RPBE predicts that cesium triiodogermanate (space group R3m) (remark: it relaxed far from the starting structure) has a volume per atom of 61 Å³ per atom. In the lab, CsGeI3 (R3m) shows a volume of 42.79 Å³/atom (293 K, diffraction).

r2SCAN gives full-Heusler Ru2VGe a volume per atom of 13 Å³ per atom.